Relaxed structures from a DFT study of Be on Pb's site in PbS (Fm-3m)

They can include metastable forms and reference structures, such as a clean host or a free molecule. Learned potentials proposed many of the starting structures, and made any amorphous part.

A periodic cell (BePb26S27), relaxed in r2SCAN+rVV10:
54
Lattice="8.9129 0 -8.9129 0 8.9129 -8.9129 8.9129 8.9129 0" pbc="T T T"
Be 9.641 9.63 -17.096
S 8.982 8.996 -15.262
Pb 6 8.931 -14.886
S 11.884 11.898 -14.852
S 14.852 14.851 -14.879
Pb 11.981 8.921 -14.758
Pb 14.883 11.902 -14.836
Pb 11.91 14.883 -14.83
Pb 5.955 5.941 -11.875
S 8.893 5.916 -11.925
Pb 11.885 5.962 -11.86
S 5.889 8.91 -11.933
Pb 8.913 8.892 -11.882
S 11.845 8.914 -11.863
Pb 5.963 11.888 -11.865
S 8.893 11.865 -11.873
Pb 11.903 11.901 -11.855
S 14.836 11.868 -11.9
S 11.861 14.851 -11.886
Pb 2.94 8.932 -11.828
Pb 14.949 8.92 -11.792
Pb 8.927 14.886 -11.838
S 8.732 8.705 -9.091
S 8.956 2.509 -8.869
Pb 5.961 2.925 -8.885
Pb 11.925 3.039 -8.896
S 5.899 5.915 -8.933
Pb 8.898 5.925 -8.932
S 11.837 5.987 -8.912
Pb 5.943 8.895 -8.913
Pb 11.936 8.936 -8.87
S 14.713 8.906 -8.918
S 5.953 11.865 -8.933
Pb 8.942 11.912 -8.887
S 11.91 11.953 -8.91
S 8.886 14.672 -8.936
Pb 5.988 14.887 -8.899
Pb 11.815 14.883 -8.888
S 2.561 8.995 -8.843
S 5.934 2.968 -5.961
S 8.914 5.987 -5.987
S 5.961 8.913 -5.978
Pb 8.938 14.882 -6.012
Pb 2.998 2.987 -5.918
Pb 8.93 3.038 -5.901
S 2.968 5.932 -5.944
Pb 5.966 5.962 -5.939
Pb 8.956 8.934 -5.889
S 11.916 8.923 -5.908
S 8.915 11.954 -5.915
S 8.906 8.908 -3.111
S 2.951 2.968 -2.979
S 5.923 5.941 -2.987
Pb 8.94 11.837 -2.955

A periodic cell (BePb26S27, charge +2), relaxed in r2SCAN+rVV10 with forces of up to 0.13 eV/Å left:
54
Lattice="8.9129 0 -8.9129 0 8.9129 -8.9129 8.9129 8.9129 0" pbc="T T T"
S 8.724 8.856 -15.154
S 11.84 11.867 -14.87
S 14.821 14.842 -14.884
Pb 14.818 11.93 -14.824
Pb 14.772 8.933 -11.983
S 8.872 11.929 -11.958
Pb 11.86 5.944 -11.891
S 8.864 6.035 -11.925
Pb 8.841 8.881 -11.859
S 11.827 8.924 -11.889
Pb 11.849 11.907 -11.897
S 14.811 11.885 -11.908
Pb 17.806 11.924 -11.917
Pb 14.805 14.799 -11.872
S 11.833 14.874 -11.898
S 5.906 8.916 -11.818
Pb 8.903 14.865 -11.815
S 9.016 2.803 -9.034
S 2.441 9.034 -8.951
Pb 8.964 11.856 -8.952
S 8.935 14.537 -8.951
Pb 5.953 2.993 -8.903
Pb 11.87 3.025 -8.931
S 5.94 5.78 -8.932
Pb 8.934 5.811 -8.936
S 11.856 6.013 -8.93
S 8.837 8.733 -8.938
Pb 5.902 8.938 -8.928
Pb 11.717 8.873 -8.94
S 5.978 11.921 -8.926
S 11.916 11.938 -8.93
Pb 6.094 14.797 -8.869
Pb 11.79 14.854 -8.924
S 16.697 8.763 -8.104
S 5.899 2.95 -5.956
Pb 8.897 3.015 -5.968
S 8.868 5.917 -5.989
S 2.927 5.959 -5.971
Pb 2.894 8.925 -6.045
S 11.786 8.914 -5.954
S 8.874 11.801 -5.995
Pb 11.86 11.912 -5.952
Pb 8.915 14.773 -5.984
Pb 5.919 5.884 -5.918
Pb 11.841 5.926 -5.944
S 5.868 8.898 -5.874
Pb 8.916 8.897 -5.922
Pb 5.788 0.025 -5.783
S 2.935 2.972 -2.994
Pb 5.905 3.039 -2.989
S 5.907 5.953 -2.995
Pb 11.748 8.931 -2.911
S 8.877 9.052 -2.535
Be 0.381 0.683 -0.475

A periodic cell (BePb26S27, charge +1, atomic moments summing to 0.4 μB), relaxed in r2SCAN+rVV10 with forces of up to 0.13 eV/Å left:
54
Lattice="8.9129 0 -8.9129 0 8.9129 -8.9129 8.9129 8.9129 0" pbc="T T T"
S 8.742 8.849 -15.147
Pb 11.816 8.927 -14.905
S 11.837 11.878 -14.873
S 14.818 14.832 -14.902
Pb 14.828 11.906 -14.846
S 8.88 11.945 -11.975
S 8.868 6.031 -11.945
Pb 8.857 8.895 -11.851
S 11.839 8.922 -11.916
Pb 14.736 8.925 -11.85
Pb 11.847 11.923 -11.899
S 14.812 11.886 -11.9
Pb 17.802 11.935 -11.929
Pb 14.822 14.815 -11.854
S 11.828 14.874 -11.904
S 5.919 8.913 -11.818
Pb 8.9 14.869 -11.813
S 9 2.808 -9.053
Pb 11.828 8.882 -8.975
Pb 8.945 11.83 -8.957
S 8.938 14.538 -8.969
Pb 11.874 3.018 -8.925
S 5.942 5.732 -8.949
Pb 8.915 5.861 -8.919
S 11.876 6.008 -8.942
S 8.793 8.729 -8.886
Pb 5.96 8.94 -8.882
S 2.388 9.03 -8.945
Pb 14.874 11.816 -8.904
S 5.976 11.915 -8.933
S 11.925 11.947 -8.934
Pb 6.102 14.904 -8.865
Pb 11.807 14.856 -8.911
S 16.621 8.787 -8.131
S 5.897 2.958 -5.964
Pb 8.892 3.002 -5.972
S 8.88 5.888 -5.991
S 2.925 5.952 -5.976
Pb 8.863 8.896 -5.964
S 11.775 8.915 -5.979
S 8.878 11.81 -6.003
Pb 11.859 11.904 -5.965
Pb 8.902 14.782 -5.989
Pb 5.934 5.91 -5.923
Pb 11.851 5.933 -5.949
Pb 5.766 0.021 -5.787
S 5.884 8.9 -5.849
S 2.939 2.973 -2.994
Pb 5.921 3.019 -2.965
Pb 2.957 5.928 -2.972
S 5.899 5.934 -2.989
Pb 11.755 8.938 -2.897
S 8.88 9.057 -2.565
Be 0.334 0.674 -0.493

A periodic cell (BePb63S64), relaxed in r2SCAN+rVV10:
128
Lattice="-11.8838 0 11.8838 0 11.8838 11.8838 -11.8838 11.8838 0" pbc="T T T"
S -11.819 11.945 2.549
Pb -5.932 2.966 2.976
S -2.969 2.96 2.97
Pb -8.909 5.939 2.975
S -5.938 5.937 2.97
Pb -2.972 5.942 2.969
S -8.915 8.904 2.968
Pb -8.862 11.877 3.022
Pb -11.88 14.897 3.019
S -5.937 2.964 5.947
S -8.914 5.937 5.946
S -2.972 5.936 5.943
Pb -14.844 8.913 5.939
S -11.882 8.899 5.937
S -5.94 8.904 5.944
S -14.866 11.878 5.936
Pb -8.908 2.966 5.952
Pb -11.882 5.942 5.954
Pb -5.934 5.941 5.95
Pb -8.914 8.903 5.954
Pb -2.967 8.908 5.953
Pb -17.813 11.875 5.955
Pb -11.87 11.883 6
S -8.922 11.88 5.962
Pb -5.91 11.876 5.974
Pb -14.855 14.845 5.954
S -11.878 14.842 5.968
Pb -11.881 17.845 5.975
S -11.885 11.877 8.781
S -8.914 2.96 8.914
Pb -14.844 5.927 8.924
S -11.883 5.931 8.905
Pb -8.915 5.942 8.912
S -5.941 5.937 8.912
Pb -17.829 8.913 8.924
S -14.861 8.898 8.907
Pb -11.887 8.881 8.889
S -8.914 8.904 8.912
Pb -5.931 8.908 8.917
S -2.972 8.904 8.912
S -17.832 11.878 8.902
Pb -14.877 11.87 8.89
Pb -8.893 11.879 8.921
S -5.935 11.877 8.898
Pb -17.814 14.845 8.913
S -14.854 14.846 8.914
Pb -5.927 14.849 8.926
Pb -11.878 14.866 8.92
S -8.908 14.85 8.925
Pb -14.852 17.825 8.916
S -11.883 17.826 8.899
Pb -8.909 17.83 8.925
Pb -2.926 11.874 8.958
Pb -11.883 20.833 8.959
Pb -17.813 5.942 11.886
S -14.863 5.931 11.886
Pb -11.871 5.994 11.896
S -8.927 5.956 11.889
S -11.885 8.772 11.883
S -17.831 8.898 11.886
Pb -14.88 8.88 11.882
Pb -8.895 8.912 11.891
S -5.934 8.893 11.885
S -21.219 11.945 11.949
Pb -17.767 11.884 11.898
S -14.986 11.877 11.883
Pb -11.858 11.895 11.909
S -9.012 11.887 11.893
Pb -5.895 11.876 11.89
S -3.08 11.876 11.882
S -17.799 14.841 11.89
S -11.865 14.751 11.903
S -5.906 14.842 11.891
Pb -2.949 14.762 11.902
Pb -20.749 14.897 11.888
Pb -14.848 14.866 11.89
Pb -8.908 14.856 11.891
Pb -17.793 17.846 11.887
S -14.869 17.826 11.885
S -8.923 17.849 11.889
Pb -11.879 17.858 11.888
S -11.89 20.672 11.878
Pb -14.809 20.833 11.885
Pb -9.002 20.811 11.903
S -11.811 2.549 11.957
Be -23.048 12.596 12.603
S -11.879 5.956 14.841
S -17.806 11.88 14.846
S -11.875 11.887 14.756
S -5.913 11.881 14.848
Pb -2.947 11.892 14.767
S -11.879 17.849 14.845
S -14.847 20.797 14.844
Pb -11.865 20.811 14.766
Pb -17.813 8.903 14.854
S -14.856 8.904 14.853
Pb -11.877 8.912 14.873
S -8.908 8.917 14.859
Pb -14.847 11.879 14.874
Pb -8.9 11.879 14.868
S -8.912 14.846 14.856
S -20.79 14.852 14.862
Pb -17.809 14.861 14.871
S -14.842 14.85 14.86
Pb -11.877 14.856 14.859
Pb -20.78 17.829 14.871
S -17.82 17.824 14.856
Pb -14.843 17.83 14.859
Pb -17.808 20.799 14.86
S -11.883 8.893 17.833
S -14.87 11.876 17.833
S -17.819 14.849 17.833
Pb -14.842 14.849 17.841
Pb -20.781 14.861 17.843
S -20.796 17.824 17.832
Pb -17.814 17.828 17.838
S -14.853 17.818 17.827
Pb -20.792 20.799 17.844
S -17.825 20.791 17.826
Pb -11.878 11.876 17.872
S -8.92 11.881 17.855
S -11.877 14.843 17.861
S -11.886 11.876 20.688
Pb -9.001 11.892 20.821
S -14.846 14.836 20.806
Pb -11.866 14.762 20.819
S -17.825 17.818 20.799
S -20.807 20.797 20.805

A periodic cell (BePb26S27), relaxed in r2SCAN+rVV10:
54
Lattice="8.9129 0 -8.9129 0 8.9129 -8.9129 8.9129 8.9129 0" pbc="T T T"
Pb 11.877 11.852 -17.76
Pb 15.002 15.008 -17.781
S 8.996 8.909 -15.139
Pb 6.005 8.918 -14.854
Pb 8.99 11.852 -14.871
S 11.859 11.873 -14.888
S 14.828 14.861 -14.94
Pb 11.942 14.865 -14.804
S 8.855 5.945 -11.981
S 5.871 8.903 -11.958
Pb 8.944 8.922 -11.965
S 8.858 11.845 -11.98
S 14.795 11.849 -11.951
S 11.838 8.906 -11.881
S 11.803 14.862 -11.913
Pb 11.928 5.945 -11.816
Pb 5.999 5.951 -11.836
Pb 2.982 8.92 -11.831
Pb 6 11.888 -11.834
Pb 11.924 11.894 -11.818
Pb 8.968 15.009 -11.743
S 8.728 8.932 -9.106
S 8.861 2.028 -8.97
S 5.85 5.944 -8.974
S 5.85 11.844 -8.971
S 8.857 15.81 -8.974
Pb 6.084 2.837 -8.868
S 11.766 5.952 -8.94
Pb 8.943 6.082 -8.893
Pb 5.869 8.921 -8.892
Pb 11.883 8.916 -8.861
S 14.615 8.909 -8.928
Pb 8.946 11.79 -8.889
S 11.773 11.852 -8.937
Pb 2.971 5.988 -8.844
S 2.693 8.909 -8.833
Be 0.545 8.917 -8.377
S 8.891 5.954 -6.067
S 8.893 11.854 -6.059
S 5.917 2.947 -6.024
S 2.944 5.938 -5.976
Pb 0.079 5.987 -5.95
S 5.952 8.906 -5.99
Pb 8.975 8.918 -5.953
Pb 3.028 2.973 -5.893
Pb 6.02 5.944 -5.907
S 11.919 8.907 -5.915
Pb 6.016 11.895 -5.911
Pb 3.075 8.918 -5.846
S 8.901 8.909 -3.216
S 2.894 2.949 -3
S 5.881 5.947 -3.038
Pb 6.015 8.921 -2.906
Pb 0.056 2.839 -2.838

A periodic cell (BePb26S27), relaxed in HSE06:
54
Lattice="8.9129 0 -8.9129 0 8.9129 -8.9129 8.9129 8.9129 0" pbc="T T T"
Pb 11.921 11.941 -17.798
Pb 14.9 14.881 -17.805
Be 9.655 9.649 -17.082
S 8.989 9.007 -15.261
S 11.886 11.903 -14.85
S 14.852 14.85 -14.889
Pb 11.971 8.93 -14.768
Pb 8.941 11.941 -14.817
Pb 14.891 11.902 -14.833
Pb 11.913 14.89 -14.828
Pb 5.958 5.94 -11.871
S 8.889 5.921 -11.92
Pb 11.89 5.965 -11.854
S 5.886 8.908 -11.936
S 11.842 8.909 -11.878
Pb 5.97 11.889 -11.858
S 8.887 11.866 -11.882
S 14.834 11.86 -11.902
S 11.849 14.85 -11.886
Pb 8.914 8.891 -11.847
Pb 14.949 8.922 -11.793
Pb 11.907 11.901 -11.848
Pb 8.934 14.88 -11.841
S 8.743 8.718 -9.08
S 8.963 2.514 -8.861
Pb 5.955 2.924 -8.874
S 5.903 5.919 -8.936
Pb 8.904 5.961 -8.925
S 11.835 5.978 -8.919
Pb 5.978 8.893 -8.913
Pb 11.94 8.924 -8.881
S 14.673 8.903 -8.923
S 5.943 11.865 -8.939
Pb 8.937 11.918 -8.892
S 11.902 11.953 -8.912
S 8.881 14.635 -8.942
Pb 11.824 14.874 -8.878
S 2.562 9.006 -8.836
Pb 5.992 0.026 -5.974
S 5.935 2.965 -5.965
S 8.907 5.979 -5.989
S 5.947 8.908 -5.981
Pb 8.948 14.873 -6.004
Pb 3 2.989 -5.916
S 2.965 5.933 -5.946
Pb 5.972 5.965 -5.934
Pb 8.945 8.923 -5.885
S 11.908 8.924 -5.917
S 8.913 11.954 -5.923
S 8.902 8.905 -3.151
Pb 0.039 2.923 -2.961
S 2.947 2.966 -2.978
S 5.927 5.948 -2.983
Pb 2.941 0.026 -2.923

A periodic cell (BePb26S27, charge +2), relaxed in HSE06:
54
Lattice="8.9129 0 -8.9129 0 8.9129 -8.9129 8.9129 8.9129 0" pbc="T T T"
S 8.723 8.856 -15.159
S 11.833 11.865 -14.87
S 14.816 14.84 -14.893
Pb 14.817 11.934 -14.824
Pb 5.807 8.937 -14.657
S 8.873 11.931 -11.965
Pb 8.905 3.008 -11.901
Pb 11.866 5.942 -11.889
S 8.864 6.036 -11.93
S 11.829 8.92 -11.881
Pb 11.841 11.909 -11.896
S 14.809 11.88 -11.907
Pb 14.806 14.788 -11.867
S 11.827 14.873 -11.9
S 5.905 8.917 -11.79
Pb 8.839 8.871 -11.837
Pb 8.908 14.843 -11.81
S 9.013 2.802 -9.039
Pb 8.959 11.866 -8.953
S 8.935 14.531 -8.955
Pb 5.949 3.042 -8.9
Pb 11.852 3.029 -8.94
S 5.948 5.787 -8.939
Pb 8.933 5.812 -8.935
S 11.85 6.025 -8.934
S 8.832 8.719 -8.938
Pb 11.674 8.859 -8.949
S 2.448 9.045 -8.948
Pb 5.942 8.966 -8.945
S 5.978 11.899 -8.929
S 11.918 11.929 -8.932
Pb 11.794 14.826 -8.925
Pb 6.114 14.752 -8.85
S 16.711 8.769 -8.109
S 5.893 2.945 -5.958
Pb 8.897 3.026 -5.963
S 8.864 5.921 -6.002
S 2.916 5.964 -5.974
Pb 2.899 8.931 -6.036
S 11.787 8.912 -5.959
S 8.869 11.794 -5.993
Pb 11.852 11.918 -5.954
Pb 8.908 14.766 -5.978
Pb 5.919 5.884 -5.909
Pb 11.842 5.918 -5.941
S 5.865 8.9 -5.884
Pb 8.92 8.907 -5.946
Pb 5.854 8.935 -3.118
S 2.937 2.975 -2.998
Pb 5.91 3.05 -2.982
S 5.906 5.955 -2.99
Pb 11.737 8.944 -2.898
S 8.888 9.063 -2.535
Be 0.389 0.69 -0.479

A periodic cell (BePb26S27, charge +1, net moment 1 μB), relaxed in HSE06:
54
Lattice="8.9129 0 -8.9129 0 8.9129 -8.9129 8.9129 8.9129 0" pbc="T T T"
S 8.753 8.841 -15.152
Pb 11.836 8.93 -14.916
S 11.827 11.88 -14.876
S 14.813 14.821 -14.917
Pb 14.827 11.914 -14.837
S 8.86 6.04 -11.954
S 8.875 11.961 -11.984
S 11.832 8.916 -11.945
Pb 14.706 8.929 -11.892
Pb 11.845 11.928 -11.905
S 14.803 11.887 -11.909
Pb 17.803 11.911 -11.909
S 11.819 14.865 -11.906
S 5.923 8.913 -11.832
Pb 8.843 8.874 -11.794
Pb 14.819 14.812 -11.84
Pb 8.907 14.851 -11.803
S 9.002 2.81 -9.062
S 5.94 5.709 -8.96
S 11.877 6.014 -8.951
Pb 11.896 8.868 -8.996
S 8.932 14.535 -8.976
Pb 11.851 3.008 -8.928
Pb 8.918 5.858 -8.908
S 8.773 8.729 -8.877
Pb 5.954 8.983 -8.89
S 2.383 9.058 -8.949
Pb 8.957 11.842 -8.948
Pb 14.856 11.84 -8.898
S 5.983 11.895 -8.936
S 11.927 11.968 -8.937
Pb 11.802 14.835 -8.909
Pb 6.103 14.886 -8.841
S 16.686 8.782 -8.094
S 5.886 2.96 -5.96
Pb 8.891 3.004 -5.959
S 2.919 5.944 -5.986
S 8.87 5.877 -6.002
Pb 8.884 8.914 -5.98
S 11.778 8.914 -5.997
S 8.869 11.804 -6.014
Pb 11.857 11.894 -5.965
Pb 8.909 14.784 -5.974
Pb 5.929 5.908 -5.903
Pb 11.854 5.943 -5.949
S 5.889 8.903 -5.867
Pb 5.774 0.028 -5.795
S 2.932 2.968 -2.992
Pb 5.918 3.023 -2.96
Pb 2.963 5.923 -2.97
S 5.892 5.928 -3.003
Pb 11.733 8.944 -2.868
S 8.88 9.073 -2.536
Be 0.351 0.693 -0.485

A periodic cell (BePb26S27), relaxed in DD-RSH-CAM:
54
Lattice="8.9129 0 -8.9129 0 8.9129 -8.9129 8.9129 8.9129 0" pbc="T T T"
Pb 11.92 11.942 -17.797
Pb 14.901 14.883 -17.805
Be 9.652 9.644 -17.085
S 8.99 9.008 -15.262
S 11.885 11.902 -14.851
S 14.853 14.849 -14.89
Pb 11.972 8.929 -14.767
Pb 8.942 11.942 -14.819
Pb 11.913 14.891 -14.828
Pb 5.957 5.938 -11.872
S 8.888 5.921 -11.922
Pb 11.891 5.964 -11.854
S 5.885 8.909 -11.938
S 11.843 8.909 -11.877
Pb 5.968 11.89 -11.859
S 8.886 11.867 -11.882
S 14.833 11.859 -11.903
S 11.848 14.849 -11.885
Pb 8.914 8.892 -11.849
Pb 14.951 8.921 -11.79
Pb 11.906 11.901 -11.847
Pb 8.934 14.882 -11.839
S 8.745 8.718 -9.078
S 8.963 2.508 -8.862
Pb 5.958 2.925 -8.875
S 5.901 5.919 -8.937
Pb 2.91 5.966 -8.878
Pb 8.904 5.955 -8.925
S 11.833 5.979 -8.918
Pb 5.976 8.894 -8.913
Pb 11.936 8.927 -8.881
S 14.675 8.904 -8.92
S 5.943 11.865 -8.94
Pb 8.938 11.911 -8.89
S 11.902 11.956 -8.912
S 8.881 14.632 -8.942
S 2.561 9.006 -8.835
Pb 5.995 0.025 -5.974
S 5.936 2.965 -5.966
S 8.907 5.981 -5.991
S 5.949 8.908 -5.98
Pb 8.948 14.877 -6.005
Pb 3 2.988 -5.916
S 2.965 5.932 -5.946
Pb 5.972 5.964 -5.934
Pb 8.946 8.926 -5.889
S 11.907 8.924 -5.918
Pb 5.979 11.901 -5.92
S 8.912 11.957 -5.924
S 8.904 8.906 -3.149
Pb 0.038 2.924 -2.958
S 2.947 2.966 -2.977
S 5.927 5.948 -2.984
Pb 2.941 0.025 -2.92

A periodic cell (BePb26S27, charge +2), relaxed in DD-RSH-CAM:
54
Lattice="8.9129 0 -8.9129 0 8.9129 -8.9129 8.9129 8.9129 0" pbc="T T T"
S 8.722 8.855 -15.165
S 11.833 11.863 -14.869
S 14.816 14.842 -14.894
Pb 14.818 11.933 -14.827
Pb 5.806 8.937 -14.665
S 8.873 11.931 -11.965
Pb 8.903 3.011 -11.901
Pb 11.865 5.94 -11.889
S 8.863 6.039 -11.931
S 11.83 8.92 -11.878
Pb 11.841 11.91 -11.896
S 14.808 11.88 -11.906
Pb 14.806 14.791 -11.866
S 11.827 14.875 -11.9
S 5.905 8.917 -11.787
Pb 8.84 8.876 -11.847
Pb 8.907 14.848 -11.81
S 9.012 2.795 -9.037
Pb 8.956 11.861 -8.953
S 8.936 14.534 -8.955
Pb 5.95 3.025 -8.901
Pb 11.856 3.03 -8.938
S 5.946 5.782 -8.939
Pb 8.931 5.812 -8.935
S 11.852 6.025 -8.934
S 8.837 8.72 -8.942
Pb 11.681 8.864 -8.948
S 2.447 9.044 -8.949
Pb 5.941 8.961 -8.938
S 5.976 11.905 -8.93
S 11.918 11.931 -8.932
Pb 6.112 14.769 -8.853
Pb 11.797 14.831 -8.925
S 16.711 8.766 -8.11
S 5.894 2.946 -5.96
Pb 8.896 3.022 -5.965
S 8.864 5.924 -6.002
S 2.917 5.966 -5.973
Pb 2.897 8.93 -6.032
S 11.786 8.912 -5.96
S 8.87 11.791 -5.991
Pb 11.852 11.918 -5.954
Pb 8.907 14.766 -5.98
Pb 5.919 5.886 -5.912
Pb 11.842 5.919 -5.941
S 5.866 8.901 -5.883
Pb 8.915 8.905 -5.947
Pb 5.855 8.934 -3.105
S 2.935 2.972 -2.997
Pb 5.91 3.047 -2.981
S 5.905 5.954 -2.99
Pb 11.74 8.942 -2.901
S 8.887 9.062 -2.53
Be 0.389 0.686 -0.476

A periodic cell (BePb26S27, charge +1, net moment 1 μB), relaxed in DD-RSH-CAM:
54
Lattice="8.9129 0 -8.9129 0 8.9129 -8.9129 8.9129 8.9129 0" pbc="T T T"
S 8.744 8.841 -15.167
Pb 11.829 8.93 -14.907
S 11.829 11.879 -14.874
S 14.817 14.827 -14.914
Pb 14.828 11.914 -14.839
S 8.861 6.038 -11.952
S 8.875 11.958 -11.98
S 11.836 8.917 -11.934
Pb 14.72 8.93 -11.891
Pb 11.847 11.927 -11.901
S 14.806 11.887 -11.906
Pb 17.804 11.919 -11.912
S 11.821 14.867 -11.905
S 5.924 8.913 -11.82
Pb 8.852 8.882 -11.824
Pb 14.821 14.813 -11.842
Pb 8.906 14.857 -11.806
S 8.999 2.803 -9.057
S 5.944 5.712 -8.957
Pb 11.842 8.874 -8.983
Pb 8.952 11.841 -8.951
S 8.935 14.537 -8.973
Pb 11.857 3.01 -8.927
Pb 8.917 5.854 -8.914
S 11.877 6.014 -8.947
S 8.791 8.729 -8.882
Pb 5.959 8.974 -8.887
S 2.378 9.054 -8.946
Pb 14.865 11.831 -8.9
S 5.979 11.896 -8.934
S 11.923 11.963 -8.935
Pb 11.806 14.844 -8.91
Pb 6.108 14.893 -8.848
S 16.666 8.783 -8.113
S 5.89 2.959 -5.962
Pb 8.891 3.003 -5.963
S 2.92 5.948 -5.984
S 8.872 5.879 -6.002
Pb 8.879 8.907 -5.969
S 11.78 8.914 -5.992
S 8.871 11.803 -6.011
Pb 11.857 11.897 -5.966
Pb 8.907 14.781 -5.979
Pb 5.93 5.906 -5.908
Pb 11.855 5.94 -5.95
S 5.891 8.904 -5.863
Pb 5.781 0.027 -5.789
S 2.933 2.967 -2.991
Pb 5.918 3.022 -2.959
Pb 2.962 5.926 -2.969
S 5.894 5.928 -2.998
Pb 11.739 8.944 -2.872
S 8.878 9.07 -2.54
Be 0.344 0.689 -0.489
